r2SCAN, from the optical spectrum gives RhAlSi (space group Pnma) a plasma energy of the free electrons of 3.65 eV.

hybrid DFT (HSE06) predicts that kesterite copper zinc silicon sulfide has a volume of 18.3 Å³/atom. In the lab, Cu2ZnSiS4 (Pmn21) shows a volume of 18.26 Å³/atom (296 K, diffraction).

DFT (r2SCAN) gives MnWN2 (space group R3m) a hole mass in the heaviest direction of 1.10 mₑ, a holes' distance to the next band at their edge of 0.84 eV, an electrons' least distance to the next band, among the states near their edge of 0.28 eV and a holes' least distance to the next band, among the states near their edge of 0.77 eV.

the Hubbard-I limit (on PBEsol, with multiplets scaled to measurement) gives CaNd₃ON₃ (space group P4/mmm) a f ion's valence in the Hubbard-I limit of 3 and an energy to bring an electron from the filled bands into the f shell, in the Hubbard-I limit of 4.3 eV.

DFT (r2SCAN) gives Zr₂TcH₂ (space group I4/mmm) a magnetic moment of 0.00 μB/atom.

hybrid DFT (HSE06) predicts that Ca₃O₂Te (space group P3̄m1) has a calculated band gap of 0.64 eV.

an independent-particle absorption spectrum (r2SCAN+rVV10, shifted to HSE06's gap) predicts that KNa₃BaP₂ (space group R3m) has a limiting solar efficiency of a film 50 nm thick of 16.5 %, a birefringence at 589 nm of 0.108, a refractive index at 589 nm of 3.30 and a calculated height of the onset of absorption above the band gap of 0.10 eV.

anisotropic Eliashberg theory in PBEsol gives Zr₂NbCN₂ (space group I4/mmm) a superconducting temperature by anisotropic Eliashberg theory of 5.7 K.

hybrid DFT (HSE06) predicts that NbS₂Br₂ (space group C2/m) has a calculated band gap of 2.36 eV.

DFT-PBEsol predicts that MgRh₂Sn (space group Fm3̄m) has a formation energy of -0.63 eV/atom.

a learned potential, at 300 K with vibrations, on a structure that the potential relaxed and DFT didn't gives Li₄WO₅ (space group P1̄) a volume at 300 K with vibrations by a learned potential of 9.01 Å³ per atom.

an optimally tuned hybrid with spin-orbit coupling predicts that ThNF (thorium nitride fluoride) (space group P4/nmm) has a calculated band gap of 4.35 eV. As measured, ThNF (R-3m) has a band gap of 3.0 eV (approximate experimental value).

r2SCAN+rVV10 gives Ge2SiH (space group R-3m) (remark: or more) a hole mass in the heaviest direction of 50 mₑ.

r2SCAN with independent particles and HSE06's gap, at 589 nm gives ZnC₄O₄ (zinc squarate) (space group I4̄) (gap: HSE06, wavelength: 589, thickness: 500) a refractive index at 589 nm, if that lies below the direct gap of 1.93 and a birefringence at 589 nm, if that lies below the direct gap of 0.618.

DFT (r2SCAN) predicts that Ca2Pd3 (space group Immm) has a density of 6.33 g/cm³, an energy above competing phases of 7 meV/atom, a cohesive energy of 3.98 eV/atom and a states at Fermi level of 0.31 per eV per atom.

DFT (r2SCAN) gives Li₃Y₂Co₉O₁₈ (space group C2/m) a volume of 9.7 Å³/atom.

phonons at Γ and the response to a field (r2SCAN) predicts that InTiTaO₆ (space group P2₁/c) has a static permittivity, as AMSET was given it of 24.5 and a polar phonon's effective energy of 71 meV.

DFT (r2SCAN) gives Zr4Ru3Os (space group I4/mmm) a density of 10.26 g/cm³, an energy above competing phases of 0 meV/atom, a cohesive energy of 6.92 eV/atom and a states at Fermi level of 0.23 per eV per atom.

DFT-PBEsol gives Ti3NbCN3 (space group R3m) a logarithmic mean energy of the phonons that couple of 33.1 meV, a London penetration depth without defects of 41 nm, a coherence length without defects of 68 nm, a spread of the superconducting gap over the Fermi surface of 40 % and a product of λ and the phonons' mean square energy of 1153 meV².

r2SCAN+rVV10 predicts that CsLiBrCl (space group P4/nmm) has a calculated least direct gap of 5.62 eV.

r2SCAN+rVV10 predicts that Au₂HgAs₂ (space group Cmcm) has a density of 10.27 g/cm³ and a cohesive energy of 2.89 eV/atom.

DFT (r2SCAN) predicts that TiHCl (space group Pmmn) has a least plasma energy over polarisations of 0.39 eV, a share of sunlight that a flat surface absorbs of 62 %, a plasmonic quality −ε1/ε2 at 633 nm of 0.00, a reflectance at 633 nm of 31 %, a transmittance of daylight through a film 10 nm thick of 44 % and a contrast of the reflectance between polarisations at 633 nm of 1 points.

r2SCAN+D4 gives LiCu₅I₆ (space group P3m1) a density of 5.52 g/cm³ and an energy above competing phases of 35 meV/atom.

hybrid DFT (HSE06) predicts that RbTaO₃ (rubidium tantalate) (space group R3m) has a formation energy of -2.63 eV/atom.

r2SCAN+rVV10 predicts that α-chromium oxide hydroxide (space group R3m) has a density of 4.13 g/cm³, an energy above competing phases of 19 meV/atom and a cohesive energy of 4.91 eV/atom. When CrO(OH) (bracewellite, Pnma) is measured, the density is 4.286 g/cm³ (X-ray density).

r2SCAN, for the best-conducting or the mean polarisation predicts that BaAu₂Sb₂ (space group I4/mmm) (remark: above a zero of ε1 at 2.43 eV that is too damped to count) has an energy of the lowest plasmon for the best-conducting or the mean polarisation of 11.05 eV.

r2SCAN+rVV10 predicts that RbSe (space group P6̄2m) (remark: without LO-TO splitting) has a highest zone-center phonon of 268 cm-1.

r2SCAN+rVV10 gives TiP2S6 (space group Fdd2) a density of 2.25 g/cm³, an energy above competing phases of -35 meV/atom and a cohesive energy of 4.07 eV/atom.

DFT (r2SCAN) predicts that K₂GeO₃ (potassium metagermanate) (space group Cmc2₁) has a density of 3.05 g/cm³ and a cohesive energy of 4.27 eV/atom. Measurements on K2GeO3 (phase not stated) find a density of 3.4 g/cm³ (294.65 K).

DFT (r2SCAN) gives Li₄MoPdSi₂ (space group R3m) a density of 4.31 g/cm³, a cohesive energy of 3.49 eV/atom and a states at Fermi level of 0.453 per eV per atom.

r2SCAN, from the optical spectrum predicts that NbMo₅ (space group P3̄m1) (wavelength: 633, thickness: 10) has a plasma energy of the free electrons of 7.99 eV.

r2SCAN+rVV10 gives Rb2Na2BaP2 (space group R-3m) a calculated Kane energy of the transition across the least direct gap of 3.07 eV.